Calculations on CaGaH5 (space group F-43m) with RPA@r2SCAN yield an E_f of -0.10 eV atom⁻¹. With DFT-HSE06, we obtain for Ba2Zn2AsSbF2 (space group P4mm) an E_f of -1.99 eV atom⁻¹. With MACE-MPA-0+D3(BJ) (machine-learned potential), we obtain for Ag2GaBO4 (space group I-4) (+1.5% biaxial strain in the (001) plane) a cell volume per atom of 11.5 Å3/atom. Calculations on Pb2ZnO2Br2 (space group C2/m) with DFT (LDA) yield a hole effective mass m_h* harmonically averaged over directions of 0.774 m₀. Calculations on Fe6Co3Ni (space group Amm2) with DFT-r2SCAN yield an E_f of -0.08 eV atom⁻¹. With DFT-PBEsol, we obtain for InZnGaAl2 (space group I4mm) a lowest ω_opt(Γ) (< 0 if imaginary) of 72.69 1/cm, a ρ_ab (phonon-limited, 300 K) of 11.75 μΩ-cm, a c-axis electron-phonon resistivity at 300 K of 19.53 μΩ-cm, an electron-phonon coupling strength λ of 0.680 and a mean free path of electrons at 300 K of 8.025 nm. With optB88-vdW, we obtain for YMgAl (space group Imma) a density of electronic states g(E) within roughly 0.2 eV on either side of the Fermi level of 0.805 states/eV per atom. Calculations on NbPd6Zn (space group P4/mmm) with DFT-HSE06 yield a theoretical band gap of 0.00 eV. With rVV10, we obtain for tetraarsenic trisulfide (space group R-3m) (at 1.5 GPa) a cell volume per atom of 21.2 Å3/atom. Measurements on As4S3 (Pnma) at ambient pressure find a volume of 26.08 Å³/atom (diffraction). With r2SCAN+rVV10, we obtain for BaZrN2 (space group R-3m) (remark: doubtful: it includes the strain energy of another functional's geometry) an E_f of -1.48 eV atom⁻¹. Calculations on BaRuAs (space group P4/nmm) with mBEEF yield an E_f of -0.79 eV atom⁻¹. Calculations on Ru2C (space group Pnnm) with DFT-HSE06 yield a density of electronic states g(E) within roughly 0.4 eV on either side of the Fermi level of 0.601 states/eV per atom.